Calculated properties

formula & symmetry & case & method & remark & result & observed \\
\hline
La2MnPt3As4 & P-4m2 & spins ferromagnetic & SCAN+rVV10 & - & volume 19.2 Å³ per atom & - \\
Ni6CuAgIn4 & I4/mmm & - & AM05 & - & density of states within about 0.4 eV of the Fermi level 0.552 states/eV per atom & - \\
ZrPdCuIn & F-43m & - & r2SCAN & - & density 9.104 g/cm³; mean distance to the nearest neighbour 2.814 Å; lattice constant a 6.498 Å; mean distance from the Zr site to its 8 nearest neighbours 2.814 Å & - \\
Cu$_2$HgTiS$_4$ & I-42m & +2.25% [100] uniaxial strain, lateral dimensions fixed & SevenNet-l3i5 (machine-learned potential) & - & energy relative to the unstrained cell 2.291 meV/atom; uniaxial stress, positive in tension 1.575 GPa & - \\
Ag$_2$TiGaO$_4$ & C2/m & - & MACE-MPA-0 (machine-learned potential) & - & shear modulus (Hill average) 47.56 GPa; Young's modulus (Hill average) 126.7 GPa; elastic constant C11 199.3 GPa; elastic constant C12 78.09 GPa; elastic constant C13 76.46 GPa; elastic constant C33 287.0 GPa & - \\
yttrium manganese carbide (YMn2C2) & I4/mmm & constrained to the YMn2B2 lattice & PBEsol+DMFT & - & largest lasting moment of a d shell in the paramagnet 0.506 μB; largest instantaneous moment of a d shell 1.928 μB; mass enhancement of the quasiparticles 1.503 & - \\
Mn2HgC & R-3m & - & r2SCAN & - & density 10.33 g/cm³; mean distance to the nearest neighbour 2.230 Å; lattice constant a 2.992 Å; lattice constant c 20.06 Å; mean distance from the Hg site to its 12 nearest neighbours 2.940 Å & - \\
Ni4Au3 & I4/mmm & spins ferromagnetic & PBEsol & - & elastic constant C13 185.3 GPa; elastic constant C33 195.2 GPa; elastic constant C44 79.25 GPa; largest spin moment on one atom 0.536 μB; Poisson's ratio (Hill average) 0.396; longitudinal speed of sound in a polycrystal 4.131 km/s & - \\
HfVS3Te & P3m1 & +3% biaxial strain in the (0001) plane & HSE06 & doubtful: the k-mesh, or the interpolation on it, may be too coarse & largest spin moment on one atom 1.765 μB & - \\
HfFe$_4$Zr & F-43m & fixed HfFe$_4$Pd cell & optB88-vdW & - & density of states within about 0.2 eV of the Fermi level 0.844 states/eV per atom; spin polarisation near the Fermi level -16.59 %; largest spin moment on one atom 1.665 μB & - \\
Hf$_5$SnSi$_2$ & I4/mcm & - & HSE06 & - & density of states within about 0.4 eV of the Fermi level 0.692 states/eV per atom & - \\
hexagonal dirubidium hexafluoromanganate & - & magnetic moments reversed on every other (0001) plane & PBEsol & - & volume 16.2 Å³ per atom & Rb2MnF6 (P63mc): volume = 15.67 Å³/atom (diffraction) \\